Calculated properties

Within PET-MAD-S 1.6 (machine-learned potential), Ti5C2N3 (R-3m) is found to have a formation energy of -1.66 eV per atom.
Within MACE-MPA-0 (machine-learned potential), BaAl2NbO6 (R32) is found to have a formation energy of -2.65 eV per atom.
CuIn5O8 (F-43m) was studied in GGA-PBE, where its formation energy equals -1.35 eV per atom.
Within rev-vdW-DF2, Ta5Pt3Si8 (Pm) is found to have a formation energy of -0.33 eV per atom.
PbZnSSe (Pmm2) was studied in WC, where its formation energy equals -0.43 eV per atom.
Within GGA-PBEsol, Na6PbWO8 (P2) is found to have a formation energy of -1.74 eV per atom.
Within GGA-PBE, Zr3Fe4Sb2 (P-62m) (remark: doubtful: it includes the strain energy of another functional's geometry) is found to have a formation energy of -0.29 eV per atom.
Within SevenNet-0 (machine-learned potential), Cd2GeSiO6 (R3) is found to have a formation energy of -1.73 eV per atom.
ZrNbGeSi (R3m) was studied in PW91 (remark: doubtful: it includes the strain energy of another functional's geometry), where its formation energy equals -0.47 eV per atom.
Within GGA-PBEsol, Li3AgF4 (R-3m) is found to have a formation energy of -2.45 eV per atom.
Pb2ZrTiO6 (I4mm) was studied in revPBE (remark: doubtful: it includes the strain energy of another functional's geometry), where its formation energy equals -2.20 eV per atom.
Within PBE+U, CsNiInF6 (Imma) is found to have a formation energy of -2.77 eV per atom.
Within revPBE, HfS (P63mc) is found to have a formation energy of -0.93 eV per atom.
Li2NaGa2 (I4/mmm) was studied in SCAN (remark: doubtful: it includes the strain energy of another functional's geometry), where its formation energy equals -0.08 eV per atom.
Within MACE-MPA-0 (machine-learned potential), Ta2V2CN3 (C2/m) is found to have a formation energy of -0.87 eV per atom.
Within PBE+U, Cs2KCr2F9 (P63/mmc) is found to have a formation energy of -3.10 eV per atom.
Within PET-OMat-S (machine-learned potential), a nanosheet of CrSe2 (remark: not the ground state) is found to have a formation energy of -0.45 eV per atom.
Within SevenNet-l3i5 (machine-learned potential), Ni8SiGe3 (P-6m2) is found to have a formation energy of -0.36 eV per atom.
Ag2CdPb (Fm-3m) was studied in GGA-PBE, where its formation energy equals 0.08 eV per atom.
Within revPBE, Pd2Co3 (R-3m) (remark: doubtful: it includes the strain energy of another functional's geometry) is found to have a formation energy of 0.12 eV per atom.
Within PBE+U, NaFeSn3O8 (Cm) is found to have a formation energy of -1.99 eV per atom.
SiC (C2/c) was studied in RPBE, where its formation energy equals 0.46 eV per atom. Experimentally, SiC (F-43m) has a formation enthalpy of -73.1 kJ/mol (give or take 0.033, at 298 K).
NbPdGe (P4/nmm) was studied in DFT-LDA (remark: doubtful: it includes the strain energy of another functional's geometry), where its formation energy equals -0.30 eV per atom.
Within AM05, rock-salt SnAs (Fm-3m) is found to have a formation energy of -0.09 eV per atom.
CrCoTe2 (P-3m1) was studied in GGA-PBEsol, where its formation energy equals -0.03 eV per atom.
BaPbSn2O6 (P4/mmm) was studied in SevenNet-0 (machine-learned potential), where its formation energy equals -1.81 eV per atom.
Within vdW-DF-C09, Ge5SnN8 (Pm) is found to have a formation energy of -0.17 eV per atom.
ScInGa2O6 (P-3m1) was studied in GGA-PBE (remark: doubtful: it includes the strain energy of another functional's geometry), where its formation energy equals -2.15 eV per atom.
EuLu2O4 (Pnma) was studied in PBE+U, where its formation energy equals -3.83 eV per atom.
TaVN2 (P4/mmm) was studied in PET-OMat-S (machine-learned potential), where its formation energy equals -1.02 eV per atom.
Within DFT-LDA, Ti3C2Ge MAX phase (remark: doubtful: it includes the strain energy of another functional's geometry) is found to have a formation energy of -0.94 eV per atom.
LiNO3 (R3m) was studied in MACE-MPA-0 (machine-learned potential), where its formation energy equals -1.04 eV per atom. Measurements on LiNO3 (R-3c) find a formation enthalpy of -483.1 kJ/mol (298 K).